DFT results

[revPBE+D3(BJ)] CsGeI3 [P4/mbm, no. 127]: volume = 41.8 Å³ per atom [experiment: CsGeI3 (R3m): volume = 42.79 Å³/atom (293 K, diffraction)]
[r2SCAN] Al3BIn5N12Sc3 [P31m, no. 157]: volume = 12.9 Å³ per atom
[PET-OMat-S (machine-learned potential)] Zn4Se3S [Pm-3m]: volume = 18.8 Å³ per atom
[LDA] Se [C2, no. 5]: volume = 23.0 Å³ per atom [experiment: Se (P21/c): volume = 29.25 Å³/atom (150 K, diffraction)]
[r2SCAN] HfO3Sr [P4/mbm, no. 127]: volume = 13.7 Å³ per atom
[PBEsol] AlMn2Ta [Fm-3m, no. 225]: volume = 13.1 Å³ per atom
[PET-OMAD-S (machine-learned potential)] Cs2I4InTl [P2/m, no. 10]: volume = 47.0 Å³ per atom
[PBEsol] C4HfTa3 [P-43m, no. 215]: volume = 14.2 Å³ per atom
[r2SCAN+D3(BJ)-ATM] orthorhombic InS [Pnnm]: volume = 24.0 Å³ per atom [experiment: volume = 23.29 Å³/atom (diffraction)]
[MACE-MPA-0 (machine-learned potential)] AsK4PZn [R3m, no. 160]: volume = 35.7 Å³ per atom
[PBEsol] AsGa3N2 [I-4m2, no. 119]: volume = 14.6 Å³ per atom
[PBE] Ga2GeO7Si [Cm, no. 8]: volume = 11.5 Å³ per atom
[MACE-MPA-0 (machine-learned potential)] Al3CoNiPt [C2/m, no. 12]: volume = 12.8 Å³ per atom
[PBE+D3(BJ)] In2Ga4SeS5 [Cm]: volume = 23.7 Å³ per atom
[r2SCAN] GeMg2N4Si [P21, no. 4]: volume = 11.1 Å³ per atom
[PET-OMAD-S+D3(BJ) (machine-learned potential)] ordered In0.5Ga0.5Se [R3m, no. 160]: volume = 25.0 Å³ per atom
[SevenNet-0 (machine-learned potential)] Ba3SrIn4O10 [P1]: volume = 17.3 Å³ per atom
[GFN1-xTB (tight binding)] GaP: volume = 22.5 Å³ per atom [experiment: volume = 20.24 Å³/atom (diffraction)]
[PBEsol] PTa [P63/mmc, no. 194]: volume = 15.4 Å³ per atom
[SevenNet-l3i5 (machine-learned potential)] L12 FeNi3: volume = 11.1 Å³ per atom [experiment: volume = 11.14 Å³/atom (diffraction)]
[PBEsol] C6Cr2NbTa3 [Pmm2, no. 25]: volume = 10.3 Å³ per atom
[PBEsol] GaAs [I-4m2]: volume = 22.7 Å³ per atom [experiment: GaAs (F-43m): volume = 22.59 Å³/atom (diffraction)]
[r2SCAN] MgO6P2 [C2/m, no. 12]: volume = 11.2 Å³ per atom
[SevenNet-l3i5 (machine-learned potential)] Ag2CuIr9 [Pm, no. 6]: volume = 14.9 Å³ per atom
[PBE] ordered Si0.25Ge0.75C [Pm-3m, no. 221]: volume = 10.0 Å³ per atom
[SCAN] GeN4Sn2 [P21/m, no. 11]: volume = 15.3 Å³ per atom
[PBEsol] TaW6 [C2/m]: volume = 15.9 Å³ per atom
[MACE-MPA-0 (machine-learned potential)] orthorhombic CoTe2 [Pnnm]: volume = 21.8 Å³ per atom [experiment: volume = 21.60 Å³/atom (diffraction)]
[PET-OMat-S (machine-learned potential)] B2Co2FeMn [Fmm2, no. 42]: volume = 8.8 Å³ per atom
[PBE] ordered TaAs0.5P0.5 [Imm2, no. 44]: volume = 16.8 Å³ per atom
[PBEsol+D3(BJ)] chalcopyrite MgP2Si [I-42d, no. 122]: volume = 20.2 Å³ per atom [experiment: volume = 20.65 Å³/atom (diffraction)]
[PBEsol] CNNbTi [R3m, no. 160]: volume = 10.2 Å³ per atom